Calculated properties

monoclinic ReS4W (No. 8), biaxial ε_∥ = -1.5%, (100) plane by PBE+D3(BJ) => average volume per atom 16.9 Å³/atom
hexagonal NiSc6Te2 (No. 189) by DFT-PBEsol => average volume per atom 20.9 Å³/atom
Pb4C3Ge (P3m1) by DFT (LDA) => average volume per atom 19.7 Å³/atom
antifluorite Mg2Ge (Fm-3m), at 1 GPa by DFT (LDA) => average volume per atom 20.8 Å³/atom
trigonal Ir3Ru7 (No. 156) by MACE-MPA-0 (machine-learned potential) => average volume per atom 14.0 Å³/atom
trigonal Cd4S5TeZn2 (No. 156), P = 1 GPa by DFT-PBE => average volume per atom 25.1 Å³/atom
orthorhombic AsGa2InSb2 (No. 44) by DFT (r2SCAN) => average volume per atom 28.7 Å³/atom
monoclinic GeO7Sc2Si (No. 8), biaxial ε_∥ = +3%, (001) plane by DFT-PBEsol => average volume per atom 12.3 Å³/atom
molybdenum (Mo), biaxial ε_∥ = +1.6%, (001) plane by DFT-PBEsol => average volume per atom 15.6 Å³/atom; vs measured: unstrained Mo (Im-3m): volume 15.57 Å³/atom (diffraction)
tetragonal Al2BaO6Sn (No. 123), P = 12 GPa by rigid-ion Morse (force field) => average volume per atom 10.2 Å³/atom
monoclinic Nb2O10TaV (No. 6), P = 3 GPa by DFT (r2SCAN) => average volume per atom 12.6 Å³/atom
wurtzite copper(I) chloride, +2% [1-100] uniaxial strain by DFT-PBE => average volume per atom 20.2 Å³/atom; vs measured: unstrained CuCl (P63mc): volume 21.25 Å³/atom (diffraction)
Nb5C2N3 (R-3m), at 8 GPa by rSCAN => average volume per atom 10.7 Å³/atom
β-Ge3N4 (P63/m), -1% biaxial strain in the (0001) plane by PET-OMat-S (machine-learned potential) => average volume per atom 12.5 Å³/atom
MnO2 (I4/m), spins ferromagnetic by DFT (r2SCAN) => average volume per atom 11.3 Å³/atom; vs measured: MnO2 (I4/m): volume 11.43 Å³/atom (diffraction)
β-divanadium hydride (No. 12) by DFT-PBE => average volume per atom 9.7 Å³/atom
monoclinic HfO8Ti2V (No. 6), +1.6% [100] uniaxial strain by PET-OMat-S+D3(BJ) (machine-learned potential) => average volume per atom 11.0 Å³/atom
orthorhombic Hf2O6PbSr (No. 38) by DFT (LDA) => average volume per atom 13.6 Å³/atom
trigonal AlC2V (No. 156) by PET-OMAD-S (machine-learned potential) => average volume per atom 10.4 Å³/atom
monoclinic Ge3MoSi3W2 (No. 8), biaxial ε_∥ = -0.75%, (001) plane by SevenNet-l3i5 (machine-learned potential) => average volume per atom 14.4 Å³/atom
GaTe (P63mc) by vdW-DF-C09 => average volume per atom 30.4 Å³/atom; vs measured: GaTe (C2/m): volume 29.94 Å³/atom (diffraction)
HgZn3Se4 (P3m1) by DFT-PBEsol => average volume per atom 23.9 Å³/atom
tetragonal O6Pb2SnTi (No. 99), initial space group Cm by DFT (LDA) => average volume per atom 12.7 Å³/atom
θ-Al2O3 (C2/m), +2% biaxial strain in the (001) plane by DFT-PBEsol => average volume per atom 9.7 Å³/atom; vs measured: unstrained Al2O3 (C2/m): volume 9.37 Å³/atom (diffraction)